First-principles data

MgSiO<sub>3</sub> (#2) | r2SCAN | calculated widest gap in the density of states around E<sub>F</sub>: 5.202 eV | calculated energy separation between the highest filled and lowest empty states: 5.202 eV; vs measured: MgSiO3 (enstatite, Pbca): band gap = 8.8 eV (300 K, normal-incidence specular reflectance)
GaAl2AsP2 (Imm2) | PBE | enthalpy of formation: -0.52 eV per atom
Ni2MgSn (Fm-3m), (110) surface, 10.8 Å film | PBEsol | specific surface energy: 1.19 J/m2
MgZnSSe (11-20) surface (#160), 6.0 Å slab | r2SCAN | specific surface energy: 0.50 J/m2
GdFeO3-type BaZrS<sub>3</sub> (001) surface, 13.9 Å slab | PBEsol | calculated band gap: 0.95 eV; vs measured: bulk BaZrS3 (distorted perovskite, Pnma): band gap = 1.7 eV (powder, photoluminescence and diffuse reflectance)
emplectite (CuBiS<sub>2</sub>), (100) facet, 15.4 Å slab | PET-OMat-S (machine-learned potential) | specific surface energy: 0.32 J/m2
PbMgSe<sub>2</sub> (11-20) surface (#166), 4.1 Å slab | HSE06@PBE | calculated E<sub>g</sub>^dir: 3.231 eV
Ge<sub>3</sub>Si<sub>3</sub>N<sub>8</sub> (#146), selenium atom occupying a nitrogen lattice site (next to 3 Ge), 1-in-16 replacement | PBEsol | length of lattice vector a: 9.550 Å | c-axis lattice parameter: 5.866 Å | doped-site bond distance d<sub>avg</sub>, averaged over the 3 nearest neighbours: 2.304 Å | change in cell volume per atom: 5.813 %
LaCuO3 (R-3c) | PBEsol | V/N: 11.3 Å3/atom; vs measured: volume = 11.54 Å³/atom (diffraction)
In3Al3P3Sb2As (P31m), (10-10) surface, 6.3 Å film | RPBE+D3 | ionization potential: 5.04 eV
eta2-AlCu | r2SCAN | calculated band gap: 0.00 eV; vs measured: band gap = 0 eV (metallic, no gap)
BiSbSeTe<sub>2</sub> (#160), freestanding sheet, 2 monolayers | PBE+D3 (remark: doubtful) | ionization potential: 4.97 eV
GaAlN2 (Pmn21), (100) surface, 6.3 Å film | HSE06@PBE | ionization potential: 6.77 eV
Ca<sub>2</sub>NCl (11-20) surface (#166), 7.2 Å slab | PBEsol | ionization potential: 2.92 eV
TaNb<sub>3</sub>P<sub>2</sub>N<sub>2</sub> (#6) | PET-OMat-S (machine-learned potential) (remark: doubtful: the cell and its end members may not have kept one structure) | mixing energy relative to TaNb<sub>3</sub>N<sub>4</sub> and TaNb<sub>3</sub>P<sub>4</sub> in the Pmm2 structure: 174 meV atom⁻¹
Y<sub>2</sub>AlSi<sub>2</sub> (100) surface (#71), 6.1 Å slab | r2SCAN | workfunction: 3.65 eV